| Compound | Symmetry | Case | Functional | Remark | Result | measured |
|---|---|---|---|---|---|---|
| K2ZnGeCl6 | R3, rhombohedral | - | PET-OMat-S (machine-learned potential) | without LO-TO splitting | top zone-centre optical mode 331 cm⁻¹ | - |
| Al7PAs5Sb | R3m, rhombohedral | using the Ga7PAs5Sb cell parameters | r2SCAN-L | - | calculated min. direct gap 1.083 eV | - |
| indium gallium aluminum nitride InGaAl4N6 | Cm, monoclinic | - | DFT (PBEsol) | - | lowest optical phonon frequency at Γ (imaginary shown as negative) 111.0 cm⁻¹; mean electronic dielectric constant ε_∞ 5.256; static refractive index n(0) averaged over directions 2.293 | - |
| fcc platinum | - | - | PET-OMAD-S (machine-learned potential) | - | atomic volume 15.0 Å³ per atom | volume 15.09 Å³/atom (diffraction) |
| rhenium iron boride Re3FeB4 | Pm, monoclinic | - | PET-OMat-S (machine-learned potential) | - | atomic volume 9.7 Å³ per atom | - |
| tantalum gallium boride Ta3Ga3B | Imm2, orthorhombic | - | GAM | - | atomic volume 14.6 Å³ per atom | - |
| NaBrF2 | P63/mmc, hexagonal | - | hybrid DFT (HSE06) | - | calculated min. direct gap 3.173 eV | - |
| SrPbAlNbO6 | F-43m | - | DFT (PBEsol) | - | Debye temperature Θ_D from the average sound velocity 551.4 K | - |
| Ga7P5Sb2 | R3m, rhombohedral | - | hybrid DFT (HSE06) | - | electron band mass 0.13 m₀ | - |
| BaPdZn2 intermetallic | R-3m, rhombohedral | +1.2% (0001) biaxial strain | hybrid DFT (HSE06) | - | near-Fermi-level density of states (DOS, window half-width ≈ 0.2 eV) 0.499 states/eV per atom; ⟨v_F⟩ 5.985 10⁵ m/s; E_strain 2.648 meV per atom; half-trace of the in-plane stress tensor (compression negative) 1.517 GPa | - |
| Hf2N (dihafnium nitride) | P-3m1, trigonal | - | PET-OMat-S (machine-learned potential) | - | lowest optical phonon frequency at Γ (imaginary shown as negative) 106.9 cm⁻¹ | - |
| lead tin sulfide Pb3SnS4 | C2/m, monoclinic | -1.5% (001) biaxial strain | SevenNet-l3i5 (machine-learned potential) | - | E_strain 3.357 meV per atom; half-trace of the in-plane stress tensor (compression negative) -1.356 GPa | - |
| antiperovskite Mg3NSb | - | - | PBEsol0 | - | calculated min. direct gap 2.231 eV | Mg3NSb (Pm-3m): smallest direct gap 1.3 eV (film, 295 K, optical absorption onset) |
| InGaAlBN4 | I-4, tetragonal | - | DFT (PBEsol) | - | lowest optical phonon frequency at Γ (imaginary shown as negative) 188.9 cm⁻¹; mean electronic dielectric constant ε_∞ 6.153; static refractive index n(0) averaged over directions 2.481; birefringence (n_e − n_o) 0.038 | - |
| ordered Hf0.25Ti0.75N | I4/mmm, tetragonal | - | BEEF-vdW | - | near-Fermi-level density of states (DOS, window half-width ≈ 0.2 eV) 0.441 states/eV per atom | - |
| ordered Hg0.25Zn0.75S0.25Te0.75 | Amm2, orthorhombic | - | MACE-MPA-0 (machine-learned potential) | - | atomic volume 29.0 Å³ per atom | - |
| CoPtCu10 intermetallic | C2/m, monoclinic | pressurized to 6 GPa | DFT (r2SCAN) | without LO-TO splitting | top zone-centre optical mode 279 cm⁻¹ | - |
| thallium zirconium fluoride Tl2ZrF6 | P-3m1, trigonal | pressurized to 5 GPa | TPSSh | - | calculated energy gap 5.45 eV | - |
| TlInSeBr6 | I-4, tetragonal | - | DFT (r2SCAN) | - | lowest optical phonon frequency at Γ (imaginary shown as negative) 11.57 cm⁻¹; mean electronic dielectric constant ε_∞ 5.586; static refractive index n(0) averaged over directions 2.364 | - |
| Ag5In intermetallic | P-6m2, hexagonal | - | optPBE-vdW | - | atomic volume 19.2 Å³ per atom | - |
| GdTeCl | P4/nmm, tetragonal | - | rMS-RPBEl | - | electron band mass 0.39 m₀ | - |
| Si (elemental silicon) | Ia-3, cubic | pressurized to 2 GPa | DFT-LDA | without LO-TO splitting | top zone-centre optical mode 478 cm⁻¹ | Si (diamond cubic, Fd-3m) at ambient pressure: highest zone-centre phonon 520 cm⁻¹ (single crystal, micro-Raman) |
| calcium magnesium phosphide CaMg5P4 | P-3m1, trigonal | - | SevenNet-l3i5+D3(BJ) (machine-learned potential) | - | ΔE_f -0.82 eV per atom | - |
| TaSn3S5Te3 | Pm, monoclinic | - | rVV10 | - | atomic volume 27.6 Å³ per atom | - |
| SnB2TiS6 | R-3, rhombohedral | - | DFT (r2SCAN) | without LO-TO splitting | top zone-centre optical mode 812 cm⁻¹ | - |
| magnesium zinc nitride Mg2ZnN2 | I4/mmm, tetragonal | uniaxial [100] strain of +2% | vdW-DF-C09 | - | E_strain 3.747 meV per atom; uniaxial stress σ (positive in tension) 4.947 GPa | - |
| antifluorite dimagnesium silicide | - | - | vdW-DF2 | without LO-TO splitting | top zone-centre optical mode 251 cm⁻¹ | highest zone-centre phonon 266.9 cm⁻¹ (300 K, infrared-active TO mode) |
| double perovskite NaLa2TaO6 | - | - | DFT (r2SCAN) | - | lowest optical phonon frequency at Γ (imaginary shown as negative) 62.59 cm⁻¹ | - |
| SrAg2Au2 intermetallic | I4/mmm, tetragonal | - | DFT (r2SCAN) | - | near-Fermi-level density of states (DOS, window half-width ≈ 0.2 eV) 0.381 states/eV per atom; orientationally averaged unscreened plasma frequency 5.333 eV; Drude plasma frequency for light polarized in the basal plane 4.461 eV; ω_p ∥ c 6.747 eV; direction-averaged ρλ 15.39 10⁻¹⁶ Ω m²; in-plane ρ_0 × λ (⊥ c) 21.33 10⁻¹⁶ Ω m² | - |
| MgS (magnesium sulphide) | F-43m, cubic | - | AM05 | - | maximum zone-centre phonon frequency ω_max of the modelled cell 340.2 cm⁻¹ | - |
| magnesium silicide MgSi4 | I4/m, tetragonal | - | MACE-MPA-0 (machine-learned potential) | - | Voigt–Reuss–Hill shear modulus 12.57 GPa; VRH Young's modulus 35.60 GPa; second-order elastic constant C11 92.01 GPa; second-order elastic constant C12 65.21 GPa; second-order elastic constant C13 59.29 GPa; second-order elastic constant C33 87.53 GPa | - |
| Cs2K2BeBi2 intermetallic | R3m, rhombohedral | - | HLE16 | - | electron band mass 0.35 m₀ | - |